{"formula": "ScYSe₃", "sg": "P2₁/m", "xc": "MGGAC", "calculated minimum vertical band gap [eV]": 1.513}
{"formula": "PbCdZnSe₃", "sg": "P3m1", "xc": "AM05", "calculated minimum vertical band gap [eV]": 1.519}
{"formula": "CrRuP", "sg": "Pnma", "case": "under biaxial strain of +1.6% in the (001) plane", "xc": "DFT (r2SCAN)", "remark": "doubtful: the gap is so narrow that the bands may be crossed or inverted", "calculated minimum vertical band gap [eV]": 0.226}
{"formula": "Cs₂SiF₆", "sg": "Fm3̄m", "case": "cell parameters taken from Cs₂GeF₆", "xc": "GW (G0W0 from r2SCAN)", "calculated minimum vertical band gap [eV]": 11.03}
{"formula": "Hf₃Pt₂NiSi₃", "sg": "P3m1", "xc": "DD-RSH-CAM", "calculated minimum vertical band gap [eV]": 1.652}
{"formula": "Ag₃PTe₂S₂", "sg": "Pc", "xc": "hybrid DFT (HSE06)", "calculated minimum vertical band gap [eV]": 1.767}
{"formula": "TiSn₃S₈", "sg": "R3̄m", "case": "+2% biaxial strain parallel to (112̄0), zero out-of-plane strain", "xc": "PBEsol0", "calculated minimum vertical band gap [eV]": 2.079}
{"formula": "CsRbZnFeH₆", "sg": "P3m1", "xc": "DFT-LDA", "calculated minimum vertical band gap [eV]": 1.382}
{"formula": "Ca₂Si₃O₈", "sg": "C2/m", "case": "cell parameters taken from Ca₂Ge₃O₈", "xc": "DD-RSH-CAM", "calculated minimum vertical band gap [eV]": 7.683}
{"formula": "ZnO", "sg": "P3m1", "case": "uniaxially strained by +1.2% along [112̄0]", "xc": "hybrid DFT (HSE06)", "calculated minimum vertical band gap [eV]": 2.392, "50th-percentile optical transition energy [eV]": 10.11, "lab value": "unstrained ZnO (P63mc): band gap = 3.4 eV"}
{"formula": "beta-MoSi₂", "case": "under biaxial strain of +0.8% in the (101̄0) plane", "xc": "BEEF-vdW", "remark": "doubtful: the gap is so narrow that the bands may be crossed or inverted", "calculated minimum vertical band gap [eV]": 0.536}
{"formula": "MgGeN₂", "sg": "R3̄m", "case": "uniaxial ε_[11̄00] = +1%, ε_⊥ = 0", "xc": "hybrid DFT (HSE06)", "calculated minimum vertical band gap [eV]": 4.259, "strain energy [meV per atom]": 1.416, "uniaxial tensile stress (negative in compression) [GPa]": 4.800, "lab value": "MgGeN2 (Pna21): band gap = 4.28 eV (film, optical transmittance)"}
{"formula": "ThRhAs", "sg": "F4̄3m", "case": "cell parameters taken from ThRhSb", "xc": "DFT (PBEsol)", "remark": "doubtful: the gap is so narrow that the bands may be crossed or inverted", "calculated minimum vertical band gap [eV]": 0.122}
{"formula": "Nb₃VSe₁₀", "sg": "Pm", "case": "under biaxial strain of +2% in the (001) plane", "xc": "HSE06+D3(BJ)", "calculated minimum vertical band gap [eV]": 0.478}
{"formula": "BiOI", "case": "sheet, +0.75% biaxial strain in its plane", "xc": "HSE06@PBE", "calculated minimum vertical band gap [eV]": 2.655}
{"formula": "FeSeO", "sg": "P21/c", "xc": "hybrid DFT (HSE06)", "calculated minimum vertical band gap [eV]": 3.043}
{"formula": "NiAs-type BeSe", "case": "at p = 6 GPa", "xc": "HISS", "calculated minimum vertical band gap [eV]": 3.830, "hole conductivity effective mass (directional harmonic mean) [m_0]": 0.370, "lab value": "BeSe (zincblende, F-43m) at ambient pressure: smallest direct gap = 5.5 eV (direct gap at zone centre)"}
{"formula": "C₅FeSe₅", "sg": "C2/c", "xc": "DFT-LDA", "calculated minimum vertical band gap [eV]": 1.673}
{"formula": "SrLuF5", "sg": "Immm", "case": "on the lattice of SrScF5", "xc": "hybrid DFT (HSE06)", "calculated minimum vertical band gap [eV]": 8.304}
{"formula": "Cs₃Au₂Cl₃IBr", "sg": "I4̄m2", "xc": "DFT (r2SCAN)", "calculated minimum vertical band gap [eV]": 1.539}
{"formula": "KZnCl₃", "sg": "Pm3̄m", "xc": "DFT (r2SCAN)", "calculated minimum vertical band gap [eV]": 2.787}
{"formula": "Ag₆TeO₆", "sg": "R3̄", "xc": "MS2", "calculated minimum vertical band gap [eV]": 0.789}
{"formula": "BaAgAlF6", "sg": "P312", "xc": "DFT (r2SCAN)", "calculated minimum vertical band gap [eV]": 3.503}
{"formula": "Ba₂PdSe", "sg": "R3̄m", "xc": "hybrid DFT (HSE06)", "calculated minimum vertical band gap [eV]": 1.152, "G_H [GPa]": 17.61, "Young's modulus (Voigt–Reuss–Hill average) [GPa]": 45.34, "elastic modulus C11 [GPa]": 57.20, "elastic modulus C12 [GPa]": 21.97, "elastic modulus C13 [GPa]": 26.17}
{"formula": "LaCrS₃", "sg": "R3̄", "xc": "r2SCAN+rVV10", "calculated minimum vertical band gap [eV]": 0.767}
{"formula": "InN", "sg": "P42/mnm", "case": "-1.5% biaxial strain in the (001) plane", "xc": "hybrid DFT (HSE06)", "calculated minimum vertical band gap [eV]": 0.876, "strain energy [meV per atom]": 4.427, "average in-plane normal stress (+ tensile, − compressive) [GPa]": -2.750, "lab value": "unstrained InN (P63mc): band gap = 0.7 eV (photoluminescence)"}
{"formula": "Ac₂O₃", "sg": "P3̄m1", "xc": "hybrid DFT (HSE06)", "calculated minimum vertical band gap [eV]": 5.267}
{"formula": "CsMg₄SbBi₂", "sg": "P4/mmm", "xc": "hybrid DFT (HSE06)", "calculated minimum vertical band gap [eV]": 1.347, "G_H [GPa]": 14.09, "Young's modulus (Voigt–Reuss–Hill average) [GPa]": 34.59, "elastic modulus C11 [GPa]": 58.80, "elastic modulus C12 [GPa]": 8.50, "elastic modulus C13 [GPa]": 9.29}
{"formula": "RbLaSe₂", "sg": "R3̄m", "xc": "hybrid DFT (HSE06)", "calculated minimum vertical band gap [eV]": 3.463, "G_H [GPa]": 19.98, "Young's modulus (Voigt–Reuss–Hill average) [GPa]": 49.99, "elastic modulus C11 [GPa]": 67.86, "elastic modulus C12 [GPa]": 20.37, "elastic modulus C13 [GPa]": 19.11}
{"formula": "Ca3Sn2O7", "sg": "I4/mmm", "case": "on the lattice of Ca3V2O7", "xc": "GW (G0W0 from r2SCAN)", "calculated minimum vertical band gap [eV]": 7.300}
{"formula": "TeOI₂", "sg": "Pmmn", "xc": "AK13", "calculated minimum vertical band gap [eV]": 1.677}
{"formula": "ordered Sc₀.₂₅In₀.₂₅Al₀.₅N", "sg": "C2/m", "xc": "DFT (PBEsol)", "calculated minimum vertical band gap [eV]": 2.058}